Calculations on rhombohedral Ga$_{5}$N$_{2}$PSb$_{2}$ in R3m, no. 160 with PET-OMAD-S (machine-learned potential) yield a heat of formation of 0.04 eV per atom.
With HSE06+D3(BJ), we obtain for WMoS3Te in P3m1 a theoretical bandgap of 0.56 eV.
With MACE-MPA-0 (machine-learned potential), we obtain for monoclinic CuLi$_{5}$O$_{4}$ in C2/m, no. 12 a heat of formation of -1.68 eV per atom.
With HSE06 hybrid DFT, we obtain for cubic AtCu in F-43m, no. 216 (remark: without LO-TO splitting) a highest-frequency Γ mode without LO–TO splitting of 112 cm^-1.
Calculations on rhombohedral GeInSb$_{2}$ in R-3m, no. 166 with HISS yield a theoretical bandgap of 0.00 eV.
With HSE06 hybrid DFT, we obtain for tetragonal Mg$_{5}$O$_{6}$Zn in P4/mmm, no. 123 (+3% biaxial strain in the (001) plane) a theoretical bandgap of 4.64 eV.
With PET-OMAD-S (machine-learned potential), we obtain for tetragonal AlY$_{2}$Zn in P4/mmm, no. 123 a mean atomic volume of 22.3 A^3/atom.
Calculations on NaScOsH6 in F-43m (at 8 GPa) with GGA-PBEsol (remark: without LO-TO splitting) yield a highest-frequency Γ mode without LO–TO splitting of 2024 cm^-1.
Calculations on Al4SiC4 in P63mc (+3% uniaxial strain along [1-100], other dimensions held) with HSE06 hybrid DFT yield a theoretical bandgap of 1.75 eV. Experimentally, unstrained Al4SiC4 (hexagonal wurtzite-type Al4SiC4, P63mc) has a band gap of 2.5 eV (phase modulated spectroscopic ellipsometry).
Calculations on tetragonal HfNb$_{2}$O$_{10}$W in P4mm, no. 99 with DFT-LDA yield a theoretical bandgap of 1.55 eV.
Calculations on tetragonal Ca$_{4}$Ga$_{5}$O$_{13}$Sc in I-4, no. 82 with r2SCAN meta-GGA yield an avg. NN distance r$_{NN}$ of 1.934 Å, an average distance d$_{avg}$ from Sc to the 4 nearest atoms of 2.004 Å and an average distance d$_{avg}$ from Ga to the 4 nearest atoms of 1.838 Å.
Calculations on orthorhombic BaBr$_{5}$SbSr$_{3}$ in Imm2, no. 44 (-1.6% biaxial strain in the (010) plane) with GGA-PBEsol (remark: doubtful) yield a static dielectric constant ε$_{0}$ of 9.0.